HSE06@PBE predicts that Sr2NCl (strontium nitride chloride) in R-3m (under +1% of biaxial strain in the (0001) plane) has a calculated widest gap near the Fermi level of 3.020 eV and a calculated gap between filled and empty levels of 3.020 eV.
PBE0 predicts that GaScMgO4 in R3m has a calculated widest gap near the Fermi level of 5.454 eV and a calculated gap between filled and empty levels of 5.454 eV.
r2SCAN gives Mg3ZnO4 in Pm-3m a calculated widest gap near the Fermi level of 3.040 eV and a calculated gap between filled and empty levels of 3.040 eV.
PBEsol0 gives the point defect V(O)^{×} (next to 1 Ge and 2 Sn) in Sn2SiGeO8 in Immm (24-atom cell) (remark: doubtful) a calculated widest gap near the Fermi level of 1.915 eV.
r2SCAN0 predicts that the point defect Sn(Al) in AlInS3 in R-3 (1 in 6) has a calculated widest gap near the Fermi level of 1.743 eV and a calculated gap between filled and empty levels of 0.000 eV.
rVV10 gives the point defect V(Sb)^{×} in GeBiSbTe4 in R3m (28-atom cell) a calculated widest gap near the Fermi level of 0.241 eV and a calculated gap between filled and empty levels of 0.000 eV. Experimentally, undoped GeBiSbTe4 (trigonal, R-3m) has a band gap of 0.2 eV.
HSE06 gives PdCaBr6 in R-3 a calculated widest gap near the Fermi level of 1.587 eV and a calculated gap between filled and empty levels of 1.587 eV.
PBE predicts that W3MoS5Se3 in Cm has a calculated widest gap near the Fermi level of 0.742 eV and a calculated gap between filled and empty levels of 0.742 eV.
HSE06@PBE predicts that the point defect As(P) in GaP (gallium phosphide) in I-4m2 (under +2.4% of biaxial strain in the (001) plane, 1 in 16) has a calculated widest gap near the Fermi level of 1.941 eV and a calculated gap between filled and empty levels of 1.941 eV. Experiment gives undoped GaP (zinc-blende, F-43m) a band gap of 2.3 eV (indirect).
HSE06@PBE predicts that a neutral Cs-on-I antisite in CsI in Fm-3m (32-atom cell) has a calculated widest gap near the Fermi level of 3.990 eV and a calculated gap between filled and empty levels of 0.618 eV. When undoped CsI (B2 (CsCl-type), Pm-3m) is measured, the band gap is 6.3 eV.
HSE06 predicts that Zr3Hf3N8 in Imm2 has a calculated widest gap near the Fermi level of 1.774 eV and a calculated gap between filled and empty levels of 1.774 eV.
HSE06 predicts that the point defect Al(Cd) (site 2 of 4) in ZnCd4S3Se2 in R3m (8.33% Al) has a calculated widest gap near the Fermi level of 1.301 eV and a calculated gap between filled and empty levels of 0.000 eV.
PBEsol0 predicts that Ga2ScInO6 in R3 has a calculated widest gap near the Fermi level of 5.173 eV and a calculated gap between filled and empty levels of 5.173 eV.
AM05 predicts that Zr2SnBaO6 in Pmm2 has a calculated widest gap near the Fermi level of 2.691 eV and a calculated gap between filled and empty levels of 2.691 eV.
PBE predicts that In substituting for Sn in SnGeO4 in P21/c (16.7% In) has a calculated widest gap near the Fermi level of 0.929 eV and a calculated gap between filled and empty levels of 0.000 eV.
r2SCAN gives MgSnO2 in P2_1/m a calculated widest gap near the Fermi level of 2.073 eV and a calculated gap between filled and empty levels of 2.073 eV.
PBE gives CaTe2 in Pa-3 a calculated widest gap near the Fermi level of 1.729 eV and a calculated gap between filled and empty levels of 1.729 eV.
HSE06@PBE predicts that InP (indium phosphide) has a calculated widest gap near the Fermi level of 1.066 eV and a calculated gap between filled and empty levels of 1.066 eV. Experimentally, InP (F-43m) has a band gap of 1.42 eV (zincblende, 0 K).
rSCAN predicts that the point defect Bi(Cd) in cubic cadmium fluoride (1 in 8) has a calculated widest gap near the Fermi level of 3.567 eV and a calculated gap between filled and empty levels of 0.000 eV. In the lab, undoped CdF2 (Fm-3m) shows a band gap of 8.0 eV (approximate).
PBEsol gives ScLuLa2O6 in Pm a calculated widest gap near the Fermi level of 3.403 eV and a calculated gap between filled and empty levels of 3.403 eV.
PBE predicts that a neutral P-on-Al antisite (site 3 of 3) in GaAl3P2As2 in Pm (32-atom cell) has a calculated widest gap near the Fermi level of 0.659 eV and a calculated gap between filled and empty levels of 0.234 eV.
HSE06 predicts that the point defect P(Ge) (site 3 of 3) in ordered Ge0.25Si0.75 in P3m1 (1 in 9) has a calculated widest gap near the Fermi level of 0.629 eV and a calculated gap between filled and empty levels of 0.000 eV.
PBE predicts that Ti3Sr2BaO9 in P-3m1 has a calculated widest gap near the Fermi level of 1.813 eV and a calculated gap between filled and empty levels of 1.813 eV.
HSE06@PBE predicts that the point defect Al(Ga)^{×} (site 2 of 2) in ordered Ga0.4Al0.6Sb in Cm (30-atom cell) has a calculated widest gap near the Fermi level of 1.416 eV and a calculated gap between filled and empty levels of 1.416 eV.
HSE06@PBE gives ordered InSe0.75S0.25 in P3m1 a calculated widest gap near the Fermi level of 1.164 eV and a calculated gap between filled and empty levels of 1.164 eV.
HSE06@PBE predicts that AlGa2InS6 in R3 has a calculated widest gap near the Fermi level of 2.168 eV and a calculated gap between filled and empty levels of 2.168 eV.
PBE gives the point defect As(S) in Pb3S2Se in I4/mmm (1 in 10) a calculated widest gap near the Fermi level of 0.273 eV and a calculated gap between filled and empty levels of 0.000 eV.
AM05 predicts that the point defect V(Ti)^{×} in ordered Hf0.5Ti0.5O2 in Pc (24-atom cell) has a calculated widest gap near the Fermi level of 2.506 eV and a calculated gap between filled and empty levels of 0.000 eV. In experiments on Hf0.5Ti0.5O2 (orthorhombic, Pbcn), the optical gap is 3.42 eV (film, annealed, indirect allowed transition, XPS Hf:Ti 0.38:0.62, optical absorption).
PBE+D3 predicts that CdZnSSe in P3m1 (under +1% of biaxial strain in the (0001) plane (on the ordered crystal's own axes)) has a calculated widest gap near the Fermi level of 1.063 eV and a calculated gap between filled and empty levels of 1.063 eV. In the lab, Cd0.5Zn0.5S0.5Se0.5 (wurtzite, P63mc) shows a band gap of 2.45 eV (film, 300 K, optical transmission).
SCAN gives SnGe2Si3N8 in Pm a calculated widest gap near the Fermi level of 2.990 eV and a calculated gap between filled and empty levels of 2.990 eV.
HSE06@PBE gives the point defect V(F)^{×} in LiBaF3 (lithium barium fluoride) in Pm-3m (40-atom cell) a calculated widest gap near the Fermi level of 6.714 eV, a calculated gap between filled and empty levels of 1.435 eV, a net spin moment of the cell of 1 μB and a largest spin moment on one atom of 0.023 μB. As measured, undoped LiBaF3 (Pm-3m) has an optical gap of 10.08 eV (single crystal, VUV absorption edge).
PBEsol gives the point defect V(Si)^{×} (site 2 of 2) in ZnSiO3 (zinc metasilicate) in Imm2 (30-atom cell) (remark: doubtful) a calculated widest gap near the Fermi level of 3.195 eV.